Calculated properties

Within r²SCAN+rVV10, tetragonal TlCsGeBr4 (No. 107) is found to have an average volume per atom of 35.9 Å³/atom.

Ba3LaIn4 (P4/mmm) was studied in DFT (r2SCAN), where its average volume per atom equals 36.8 Å³/atom.

Within DFT (r2SCAN), double perovskite NbLuCa2O6 is found to have an average volume per atom of 12.8 Å³/atom.

hexagonal InZrSc (No. 194) was studied in DFT (r2SCAN), where its average volume per atom equals 22.7 Å³/atom.

Within DFT (r2SCAN), hexagonal InCuTm (No. 189) is found to have an average volume per atom of 20.1 Å³/atom.

Within r²SCAN+rVV10, Cs5H3At2 (C2/m) is found to have an average volume per atom of 42.7 Å³/atom.

Experiment gives Ti2CaO4 (Cmcm) a volume of 10.87 Å³/atom (diffraction). orthorhombic Ti2CaO4 (No. 59) was studied in r²SCAN+U, where its average volume per atom equals 12.5 Å³/atom.

Within DFT (r2SCAN), cubic La3As5O12 (No. 217) is found to have an average volume per atom of 16.4 Å³/atom.

Within DFT (r2SCAN), triclinic ordered Ge0.0625Si0.9375 (No. 2) is found to have an average volume per atom of 20.3 Å³/atom.

Y3Pd2Ag3 (P-62m) was studied in DFT (r2SCAN), where its average volume per atom equals 21.8 Å³/atom.

tetragonal SnZn2Pd4Mg (No. 123) was studied in DFT (r2SCAN), where its average volume per atom equals 15.3 Å³/atom.

In experiments on BiAg2O3 (Pnna), the volume is 15.03 Å³/atom (diffraction). Within DFT (r2SCAN), orthorhombic BiAg2O3 (No. 52) is found to have an average volume per atom of 15.3 Å³/atom.

Within r²SCAN+rVV10, monoclinic ordered Sr0.5Ca1.5Ni (No. 12) is found to have an average volume per atom of 30.4 Å³/atom.

monoclinic GaCsSb2 (No. 15) was studied in r²SCAN+rVV10, where its average volume per atom equals 35.0 Å³/atom.

monoclinic Lu2K3As3 (No. 11) was studied in r²SCAN+rVV10, where its average volume per atom equals 33.8 Å³/atom.

Within r²SCAN+U, monoclinic MnCaLiF6 (No. 15) is found to have an average volume per atom of 12.3 Å³/atom.

Within r²SCAN+rVV10, monoclinic HgTlCsCl4 (No. 11) is found to have an average volume per atom of 31.0 Å³/atom.

orthorhombic PdNi3Fe4 (No. 51) was studied in DFT (r2SCAN), where its average volume per atom equals 11.8 Å³/atom.

tetragonal Au3PdSr2Sb4 (No. 115) was studied in r²SCAN+rVV10, where its average volume per atom equals 24.9 Å³/atom.

triclinic C12H20CoN10O6 (No. 2) was studied in r²SCAN+rVV10, where its average volume per atom equals 9.2 Å³/atom.

Within DFT (r2SCAN), HfIrAl2 (Cmcm) is found to have an average volume per atom of 16.8 Å³/atom.

tetragonal Fe2U3C5 (No. 139) was studied in DFT (r2SCAN), where its average volume per atom equals 12.4 Å³/atom.

Within DFT (r2SCAN), tetragonal In4Ti2Sc (No. 139) is found to have an average volume per atom of 21.2 Å³/atom.

Within DFT (r2SCAN), triclinic Sn5Au7 (No. 2) is found to have an average volume per atom of 22.2 Å³/atom.

Within r²SCAN+rVV10, CoVS3 (P21/m) is found to have an average volume per atom of 15.4 Å³/atom.

When GaAu2 (Cmc21) is measured, the volume is 16.81 Å³/atom (diffraction). monoclinic GaAu2 (No. 11) was studied in DFT (r2SCAN), where its average volume per atom equals 18.4 Å³/atom.

Within r²SCAN+U, cubic Mn4Cu3BiO12 (No. 204) is found to have an average volume per atom of 9.7 Å³/atom.

hexagonal RuTc3 (No. 194) was studied in DFT (r2SCAN), where its average volume per atom equals 14.0 Å³/atom.

SrZn2SnGe (I4mm) was studied in DFT (r2SCAN), where its average volume per atom equals 22.5 Å³/atom.

Within DFT (r2SCAN), monoclinic NaTiO5As (No. 14) is found to have an average volume per atom of 12.1 Å³/atom.

monoclinic PuInSr2O6 (No. 14) was studied in DFT (r2SCAN), where its average volume per atom equals 14.6 Å³/atom.

Within DFT (r2SCAN), orthorhombic AlCdCsF6 (No. 74) is found to have an average volume per atom of 15.8 Å³/atom.